Sr2PbSnS4 (P2/m); r²SCAN+rVV10; ΔH_f: -1.49 eV/atom
BGeLiO4 (I-4); DFT-HSE06; calculated energy band gap: 6.83 eV
trolleite (Al4H3O15P3); DFT-r2SCAN; volume: 9.5 Å³/atom [experiment: volume = 9.54 Å³/atom (diffraction)]
HgMgS4Si (I-4); DFT-HSE06; calculated energy band gap: 3.22 eV
Co2Ni2O5Zn (R-3m); r²SCAN+U; maximum local magnetic moment: 2.60 μ_B; saturation magnetic polarisation J_s: 0.00 T; energy advantage of parallel spin alignment over the best alternative arrangement: -72 meV per magnetic atom
BaPbF4 (P4/nmm); DFT-HSE06; calculated energy band gap: 5.27 eV
B2ReW2 (P4/mbm), treated as non-magnetic; DFT-r2SCAN; K_0: 366 GPa
LaH(CN2) (P2_1/m); PBEsol, on the structure from r²SCAN+rVV10; electronic dielectric constant calculated with PBEsol: 5.23
CeRu2Si2 (I4/mmm); DFT-r2SCAN; maximum local magnetic moment: 0.83 μ_B; saturation magnetic polarisation J_s: 0.13 T; modulus of the electron spin polarization P(E_F): 34 %; energy advantage of parallel spin alignment over the best alternative arrangement: 16 meV per magnetic atom
EuIr2Si2 (P4/nmm); DFT-r2SCAN; ΔH_f: -1.00 eV/atom
K2TlPaTe4 (I-42m); r²SCAN+rVV10; volume: 37.5 Å³/atom
AgBa2O6U (I4/mmm); r²SCAN+U; magnetic moment per atom: 0.00 μB per atom
CaNi2Sn (R-3m); DFT-r2SCAN; calculated energy band gap: 0.00 eV
Sb6O13 (Imm2); r²SCANh; calculated energy band gap: 3.31 eV
BaPdF4 (I4/mcm); r²SCAN+rVV10; crystal density: 5.20 g/cm³; energy above the convex hull of competing phases: -4 meV per atom; atomization energy per atom: 4.54 eV/atom [experiment: density = 5.16 g/cm³ (KBrF4 type, X-ray)]
CeF6K3 (Fm-3m); r²SCAN+U; volume: 21.6 Å³/atom